Calculated properties

alpha-LiIO₃, 10 GPa
functional: RS-DDH
computed band gap: 5.14 eV
experimental value: LiIO3 (P63) at ambient pressure: optical gap 4.0 eV (single crystal, approximate one-photon absorption edge)

Mg2SeTe in P4/mmm
functional: r2SCAN+D3(BJ)
computed smallest direct gap: 1.576 eV

ZrSiC2 in P3m1, at 2.5 GPa
functional: r²SCAN
lattice constant a: 3.361 Å
lattice constant c: 5.384 Å
density: 4.517 g/cm³
mean distance to the nearest neighbour: 1.946 Å
shortest distance from Si to its first shell of neighbours: 1.845 Å
longest distance from Si to its first shell of neighbours: 2.005 Å

VNi₆Bi in P4/mmm, tetragonal, ε_biax = -3% in the (001) plane
functional: r²SCAN
remark: without LO-TO splitting
top optical phonon: 295 cm⁻¹

La₂PtSe in R3̄m, rhombohedral
functional: GGA-PBEsol
density of states within about 0.2 eV of the Fermi level: 0.650 states/eV per atom
shear modulus (Hill average): 26.87 GPa
Young's modulus (Hill average): 71.62 GPa
elastic constant C11: 106.1 GPa
elastic constant C12: 45.57 GPa
elastic constant C13: 55.13 GPa

Sc₆Cu₄AlIn in I4/mmm, tetragonal
functional: r²SCAN
highest zone-centre vibration of the computed cell: 275.7 cm⁻¹
energy of mixing from Sc3Cu2Al and Sc3Cu2In in the P4/mmm structure: 6.179 meV/atom

MgCdSSe in P3m1, +2% biaxial strain in the (0001) plane
functional: r²SCAN
volume: 26.3 Å³ per atom

Na₃LiZr₂Se₆ in C2/m, monoclinic
functional: DFT-LDA
remark: doubtful: it includes the strain energy of another functional's geometry
energy of formation: -1.31 eV per atom

MgNiGa in I4mm, tetragonal
functional: HISS
elastic Debye temperature: 417.8 K

Mg₃Zn₂S₅ in R3̄m, rhombohedral
functional: r²SCAN
volume: 17.1 Å³ per atom

W₂Cr₃Fe in Amm2, orthorhombic
functional: r2SCAN+rVV10
density of states within about 0.2 eV of the Fermi level: 0.716 states/eV per atom
spin polarisation near the Fermi level: 28.76 %
largest spin moment on one atom: 2.366 μB

TlScTe₂ in R3m, rhombohedral
functional: GGA-PBEsol
lowest optical phonon at the zone centre (negative if imaginary): 49.06 cm⁻¹

Li₂ThGeSe₄ in P2/m, monoclinic
functional: HSE
lattice constant a: 6.789 Å
lattice constant b: 4.142 Å
lattice constant c: 7.081 Å
density: 5.613 g/cm³
mean distance to the nearest neighbour: 2.825 Å
β of the conventional cell: 109.5 °

Ta₂P₃ in P6̄m2, hexagonal
functional: PET-MAD-S 1.6 (machine-learned potential)
energy of formation: -0.77 eV per atom

Sn₄S₅ in I4/m, tetragonal, ε_biax = -1.2% in the (110) plane
functional: r2SCAN+D3(BJ)
volume: 23.7 Å³ per atom

CdGa₂PbAs₄ in I4̄2m, tetragonal
functional: r²SCAN
remark: without LO-TO splitting
top optical phonon: 236 cm⁻¹

SrZn₂GaSi in I4mm, tetragonal
functional: PET-OMat-S (machine-learned potential)
volume: 20.0 Å³ per atom

Hf₃Cu in P4/mmm, tetragonal
functional: GGA-PBEsol
density of states within about 0.2 eV of the Fermi level: 0.821 states/eV per atom
mean Fermi velocity: 2.796 10⁵ m/s
shear modulus (Hill average): 53.86 GPa
Young's modulus (Hill average): 141.2 GPa
elastic constant C11: 202.5 GPa
elastic constant C12: 67.45 GPa

NaRbTe in F4̄3m, cubic
functional: DFT-LDA
volume: 39.5 Å³ per atom

TeO2 in Fdd2, +1% biaxial strain in the (001) plane
functional: GGA-PBEsol
remark: without LO-TO splitting
top optical phonon: 704 cm⁻¹
experimental value: TeO2 (P41212): highest zone-centre phonon 786 cm⁻¹ (at 85 K, by Raman scattering, on a single crystal)

SrPdAuSi₂ in F222, orthorhombic
functional: GGA-PBEsol
density of states within about 0.4 eV of the Fermi level: 0.445 states/eV per atom

Mg₂CdHg₄S₇ in R3m, rhombohedral, ε_biax = +1.5% in the (0001) plane
functional: r²SCAN
remark: without LO-TO splitting
top optical phonon: 374 cm⁻¹

TiVTa6 in P4/mmm
functional: HISS+SOC
computed band gap: 0.00 eV

Mg₆TeS₅ in Pm, monoclinic
functional: r²SCAN
mean electron mass: 0.27 electron masses